Simulation summary

Ti2Mo2Rh in I4/mmm by PET-OMat-S (machine-learned potential) => shear modulus (Hill average) 84.51 GPa, Young's modulus (Hill average) 221.2 GPa, elastic constant C11 313.9 GPa, elastic constant C12 146.2 GPa, elastic constant C13 120.6 GPa, elastic constant C33 331.2 GPa
Ag1 Cl6 Pd1 Tl2 in No. 225, neutral vacant Tl site, supercell size: 40 atoms by MGGAC => density of states within about 0.4 eV of the Fermi level 0.257 states/eV per atom
dicalcium silicate in No. 15, (0 1 0)-oriented surface, film thickness 11.0 Å by SG4 => electron affinity 2.38 eV
Fr1 O2 Y1 in No. 194, N-for-O substitution, sublattice concentration 1/16 by revM06 => computed gap between filled and empty levels 3.783 eV, net spin moment of the cell 1 μB, largest spin moment on one atom 0.559 μB
ordered Cd0.6Zn0.4Te in No. 8, (0 1 0)-oriented surface, film thickness 6.7 Å by r2SCAN+rVV10 (remark: doubtful: it includes the strain energy of another functional's geometry) => surface energy 0.40 J/m2
β-gallium(II) sulfide, Hg-for-Ga substitution, sublattice concentration 1/16 by HSE06+D3(BJ) => computed widest gap near the Fermi level 1.824 eV, computed gap between filled and empty levels 0.000 eV; vs measured: undoped GaS (P63/mmc): band gap = 2.4 eV (approximate)
Ni2 Ti13 in No. 2 by HISS => computed band gap 0.00 eV
C2 Hf1 N1 Ti2 in No. 107 by GGA-PBEsol => lowest optical phonon at the zone centre (negative if imaginary) 182.0 cm⁻¹
Co1 Ga3 Hf3 in No. 12 by PET-OMat-S (machine-learned potential) => volume 17.5 Å³/atom
NiAs-type magnesium telluride, Be-for-Mg substitution, 25% Be substitution by GGA-PBEsol => computed widest gap near the Fermi level 1.020 eV, computed gap between filled and empty levels 1.020 eV; vs measured: undoped MgTe (phase not stated): band gap = 3.49 eV
InAl5Sb2As4 in Pm by GGA-PBEsol => hole mass (harmonic mean over directions) 0.174 m_e, energy of mixing from InAl5Sb6 and InAl5As6 in the Pm structure 33.57 meV/atom
Al5 Pd2 Zr1, (100)-oriented film, around 10 Å in thickness, indices relative to the ordered structure's axes, outermost Al exchanged for In by WC => work function 4.08 eV
Pd1 S4 Zr2 in No. 141, neutral Zr on the Pd site, 28-atom simulation cell, with respect to the elemental phases by MS0 (remark: doubtful: it includes the strain energy of another functional's geometry) => formation energy -0.79 eV
ferroelectric lithium tantalate by BLYP => computed widest gap near the Fermi level 3.890 eV, computed gap between filled and empty levels 3.890 eV; vs measured: band gap = 4.8 eV (powder, UV-vis diffuse reflectance)
Ga3 Pd1 Sr3 in No. 2 by GAM => density of states within about 0.4 eV of the Fermi level 0.753 states/eV per atom
La1 Ru1 Zn1 in No. 189, (10-10)-oriented surface, film thickness 18.0 Å by GGA-PBEsol => surface energy 1.22 J/m2
Br1 F1 I1 La1 in No. 160, Te-for-I substitution, sublattice concentration 1/7 by r2SCAN+D4 => net spin moment of the cell 1 μB, largest spin moment on one atom 0.632 μB
Al3 Pt5 in No. 55, Ni-for-Al substitution (next to 2 Al and 10 Pt), sublattice concentration 1/12 by AM05 (remark: doubtful: the average over energy may be far from the value at the Fermi level itself, and can even change the other way) => density of states within about 0.4 eV of the Fermi level 0.380 states/eV per atom
Cl2 H2 K1 V1 in No. 123 by GGA-PBEsol => lattice constant a 3.619 Å, lattice constant c 8.065 Å, density 2.562 g/cm³, mean distance to the nearest neighbour 2.186 Å, mean distance from H to its 2 nearest neighbours 1.809 Å
cadmium sulfide in No. 8 by HSE06 hybrid DFT => lattice constant a 7.221 Å, lattice constant b 4.168 Å, lattice constant c 13.79 Å, density 4.695 g/cm³, mean distance to the nearest neighbour 2.550 Å, mean distance from Cd to its 4 nearest neighbours 2.551 Å; vs measured: CdS (phase not stated): density = 4.82 g/cm³ (single crystal, hexagonal, class 6mm)
Cs4SSe in R-3m, neutral Cs vacancy (10-fold site), 24-atom cell, from the pure elements by SevenNet-l3i5 (machine-learned potential) => formation energy 1.58 eV
S1 Sb6 Te8 in No. 8 by HSE06+D3(BJ) => computed widest gap near the Fermi level 0.641 eV, computed gap between filled and empty levels 0.641 eV
CaGe2O5 in P-1, C substituting for Ge (site 3 of 3), 1 in 8 by HSE06 hybrid DFT => computed widest gap near the Fermi level 4.633 eV, computed gap between filled and empty levels 4.633 eV
Ni1 Ru1 Y2 in No. 123, (1 1 0)-oriented surface, film thickness 4.7 Å by SevenNet-0 (machine-learned potential) => surface energy 0.90 J/m2
S3 Se1 Ta1 W1 in No. 6, neutral vacant S site (site 2 of 6), supercell size: 24 atoms by r2SCAN meta-GGA => density of states within about 0.4 eV of the Fermi level 0.325 states/eV per atom
Hf6 Ni1 Te2 in No. 157 by AM05 => density of states within about 0.4 eV of the Fermi level 0.652 states/eV per atom
Cu2 F8 Ti1 in No. 164 by r2SCAN meta-GGA => net magnetic moment 0.18 μB/atom
Au1 Ca1 Ga1 in No. 12, (0 0 1)-oriented surface, film thickness 10.7 Å by r2SCAN meta-GGA => mean distance to the nearest neighbour 2.730 Å, distance between the film's outermost nuclei 8.653 Å, shortest distance between two atoms 2.529 Å
Cl3 In1 K1 in No. 148 by SCAN0 => computed widest gap near the Fermi level 4.302 eV, computed gap between filled and empty levels 4.302 eV
Mo1 O12 W4 in No. 139, neutral O interstitial, supercell size: 34 atoms by GGA-PBEsol (remark: doubtful) => net spin moment of the cell 2.926 μB
Co2 Hf3 Zn3 in No. 157, neutral vacant Co site, supercell size: 24 atoms by r2SCAN meta-GGA => mean outward shift of the defect site's first shell of neighbours -0.012 Å, largest shift of a host atom 0.095 Å
YScO3 in R3, neutral Sc vacancy (site 2 of 2), 30-atom cell, from the pure elements by DFT-LDA (remark: doubtful: it includes the strain energy of another functional's geometry) => formation energy 13.63 eV